{"formula": "MgYSn2", "sg": "P4/mmm", "xc": "MACE-MPA-0 (machine-learned potential)", "volume per atom [Å³/atom]": 25}
{"formula": "Zn4CuSi", "sg": "P4/mmm", "xc": "AM05", "volume per atom [Å³/atom]": 16}
{"formula": "ScV2N3", "sg": "Immm", "xc": "DFT-r2SCAN", "volume per atom [Å³/atom]": 9}
{"formula": "Rh2Ni2Mg3In", "sg": "Fmmm", "case": "-1.5% biaxial strain in the (100) plane", "xc": "PET-MAD-S 1.6 (machine-learned potential)", "volume per atom [Å³/atom]": 14}
{"formula": "RhAsS", "sg": "P213", "xc": "DFT-PBEsol", "volume per atom [Å³/atom]": 16}
{"formula": "LaPd2Ga3", "sg": "P6/mmm", "xc": "DFT-HSE06", "volume per atom [Å³/atom]": 18, "experiment": "volume 18.29 Å³/atom (diffraction)"}
{"formula": "CoIn2Cu", "sg": "P4/mmm", "xc": "DFT-r2SCAN", "remark": "not the ground state", "volume per atom [Å³/atom]": 16}
{"formula": "LiSe8", "sg": "C2/m", "xc": "r2SCAN+D3(BJ)", "volume per atom [Å³/atom]": 25}
{"formula": "YTiIrZn", "sg": "F-43m", "xc": "DFT-HSE06", "volume per atom [Å³/atom]": 18}
{"formula": "ordered Sn0.5Si2.5C", "sg": "Amm2", "xc": "DFT-HSE06", "volume per atom [Å³/atom]": 16}
{"formula": "ordered In0.75Ga0.25Se", "sg": "R3m", "case": "+1.6% uniaxial strain along [11-20]", "xc": "r2SCAN+D3(BJ)-ATM", "volume per atom [Å³/atom]": 29}
{"formula": "RbYSTe", "sg": "R3m", "xc": "DFT-PBEsol", "volume per atom [Å³/atom]": 31}
{"formula": "half-Heusler LiAlSn", "sg": "F-43m", "xc": "DFT-r2SCAN", "volume per atom [Å³/atom]": 22}
{"formula": "CsRbCdZn2O4", "sg": "Cm", "xc": "DFT-PBEsol", "volume per atom [Å³/atom]": 16}
{"formula": "ScTaO4", "sg": "I-4m2", "case": "-1.5% uniaxial strain along [001]", "xc": "DFT-r2SCAN", "volume per atom [Å³/atom]": 13}
{"formula": "CaIn2SiGe", "sg": "C2/m", "xc": "BEEF-vdW", "volume per atom [Å³/atom]": 26}